Computed values

crystal  space group  system  method  remark  result  observed
W2MoS3Se3  Cm  +0.75% biaxial strain in the (001) plane  optB88-vdW  -  energy relative to the unstrained cell 1.661 meV/atom; mean in-plane stress, positive in tension 1.756 GPa  -
Li4SnH4  I4/m  on the lattice of Li4VH4  DFT-PBEsol  -  calculated band gap 0.00 eV  -
Ag2AlBZrO6  R3m, No. 160  with the lattice vectors of K2AlBZrO6  DFT-PBE  doubtful  mean electronic relative permittivity 4.299; long-wavelength refractive index (mean over directions) 2.074  -
GaAlAsSb  Pmm2, No. 25  -  DFT-PBEsol  -  volume 25.8 Å³ per atom  -
Rb2SnF6  Fm-3m, No. 225  -  DFT (LDA)  doubtful: it includes the strain energy of another functional's geometry  energy of formation -2.91 eV per atom  -
LaMnZn2  P4/mmm, No. 123  uniaxial ε_[100] = -3%, ε⊥ = 0  DFT (LDA)  -  density of states within about 0.2 eV of the Fermi level 0.730 states/eV per atom; spin polarisation near the Fermi level -12.02 %; largest spin moment on one atom 3.504 μB  -
Zr2NbRu3Si3  Amm2, No. 38  -  MS2  -  density of states within about 0.2 eV of the Fermi level 0.581 states/eV per atom  -
Al2PAs  P3m1, No. 156  with the lattice vectors of Ga2PAs  DFT-PBE  -  lowest optical phonon at the zone centre (negative if imaginary) 88.29 cm⁻¹; mean electronic relative permittivity 8.826  -
Ag2CoAl  P4/mmm, No. 123  pressurized to 2 GPa  DFT-PBEsol  -  mean Fermi velocity 3.131 10⁵ m/s  -
Sr2ZrTiO6  P4/mmm, No. 123  -  WC  -  calculated smallest direct gap 2.471 eV  -
WS3  Pm-3m, No. 221  -  PET-OMat-S (machine-learned potential)  doubtful: it includes the strain energy of another functional's geometry  energy relative to the P4/nmm structure 67.64 meV/atom  -
Sn3Ge3Si4  Imm2, No. 44  +1.2% biaxial strain parallel to (100)  PET-OMAD-S (machine-learned potential)  -  energy relative to the unstrained cell 2.607 meV/atom; mean in-plane stress, positive in tension 1.425 GPa  -
Sn3GeO4  -  sheet  GLLB-SC  -  calculated band gap 5.03 eV  -
YInO3  R32, No. 155  -  DFT-r2SCAN  without LO-TO splitting  top optical phonon 593 cm⁻¹  YInO3 (P63cm): highest zone-centre phonon = 611 cm⁻¹ (powder, 295 K, Raman)
Na2H4NiSe2O10  P-1  -1% biaxial strain in the (100) plane  DFT-PBE  -  longest distance from Se to its first shell of neighbours 1.701 Å; strain normal to the (100) plane 0.847 %  -
CrAu4  I4/m, No. 87  -  PET-OMat-S (machine-learned potential)  -  volume 17.3 Å³ per atom  -
In3Ag5O4  C2/m, No. 12  -  DFT-PBEsol  -  volume 18.4 Å³ per atom  -
SrGaAlTe4  I222  -  DFT-PBE  -  volume 33.9 Å³ per atom  -
NaInS2  R-3m  +3% biaxial strain in the (0001) plane, other dimensions held  DFT (LDA)  -  energy relative to the unstrained cell 15.43 meV/atom; mean in-plane stress, positive in tension 4.154 GPa  -
C15 LaIr2  -  -  DFT-PBEsol  doubtful  density of states within about 0.2 eV of the Fermi level 0.530 states/eV per atom  -
BaSrTa2O6  Fm-3m, No. 225  -  SevenNet-0 (machine-learned potential)  -  bulk modulus 171 GPa  -
HfZrSi4  Amm2, No. 38  -  DFT-PBE  -  density of states within about 0.2 eV of the Fermi level 0.234 states/eV per atom  -
FeCo2Ni  P4mm, No. 99  -  PET-OMat-S (machine-learned potential)  without LO-TO splitting  top optical phonon 275 cm⁻¹  -
InGa3N4  Pm, No. 6  +2% axial strain in the [010] direction  DFT (LDA)  -  hole mass (harmonic mean over directions) 0.279 m_e  -
Nb3Cr2N5  C2/m  +1.2% biaxial strain in the (100) plane  MACE-MPA-0 (machine-learned potential)  -  energy relative to the unstrained cell 2.871 meV/atom; mean in-plane stress, positive in tension 3.638 GPa  -
anti-Ruddlesden–Popper Ca4Bi2O  -  -  DFT-PBEsol  -  shear modulus (Hill average) 31.47 GPa; Young's modulus (Hill average) 77.82 GPa; elastic constant C11 100.2 GPa; elastic constant C12 25.36 GPa; elastic constant C13 26.53 GPa  -
SnS2  -  sheet, +4.5% biaxial strain in its plane  DFT-PBEsol  without LO-TO splitting  top optical phonon 323 cm⁻¹  -
Au4Ag5Sn3  P3m1, No. 156  +2.4% biaxial strain parallel to (0001)  DFT (LDA)  -  density of states within about 0.4 eV of the Fermi level 0.234 states/eV per atom  -
Mn6AlSi  Pm-3, No. 200  -  DFT-PBE  -  density 7.117 g/cm³; mean distance to the nearest neighbour 2.271 Å; lattice constant a 4.477 Å; mean distance from the Mn site to its 14 nearest neighbours 2.602 Å  -
V4Ni4GaSi3  P-43m  on the lattice of V4Ni4SnSi3  DFT-PBE  doubtful  density of states within about 0.4 eV of the Fermi level 0.905 states/eV per atom; spin polarisation near the Fermi level 67.08 %  -
GaBPAs  P3m1, No. 156  -2.4% biaxial strain parallel to (0001)  DFT-PBEsol  -  density of states within about 0.2 eV of the Fermi level 0.174 states/eV per atom; mean Fermi velocity 4.351 10⁵ m/s; energy relative to the unstrained cell 12.85 meV/atom; mean in-plane stress, positive in tension -5.185 GPa  -
CuInSe2  R3m  -  r2SCAN+D3(BJ)  -  density of states within about 0.2 eV of the Fermi level 0.110 states/eV per atom  -